Calculated properties

Formula	Symmetry	Case	Method	Mean atomic volume [A^3/atom]	experiment
AgCd₂BaGe	I4mm	-	r2SCAN	25	-
PbSnSe2	Cm	-	r2SCAN+rVV10	29	-
Ca2YSe3	C2/m	-	HSE06	25	-
Pb3Sn2ZnTe6	C2/m	-	MACE-MPA-0 (machine-learned potential)	33	-
indium sesquioxide	C2/m	-1.5% uniaxial strain along [100]	PET-OMAD-S (machine-learned potential)	12	unstrained In2O3 (R-3c): volume 12.61 Å³/atom (diffraction)
Fe₅W₃	P4/mmm	at 4.5 GPa	HSE06	13	-
MoGeSi	I4mm	-	HISS	14	-
copper(I) tetracyanoborate	P-43m	-1.5% uniaxial strain along [001]	r2SCAN	16	-
spinel magnesium indate	Fd-3m	-	PET-MAD-S 1.6 (machine-learned potential)	13	-
Sn₂BeMgP₂As₂	P1	-	TPSS	24	-
SnY₂C	R-3m	-	r2SCAN+SOC	22	-
HfRhCuSi2	F222	-	PET-MAD-S 1.6 (machine-learned potential)	14	-
AlB₃N₄	P-4m2	+1.5% uniaxial strain along [110]	r2SCAN	7	-
BiTaTi₂	P4/mmm	-	r2SCAN	19	-
CsAg2RhF6	R-3	+1.6% uniaxial strain along [11-20]	PET-OMat-S (machine-learned potential)	19	-
B₂AlInPAs₃	Cm	-	PBEsol	18	-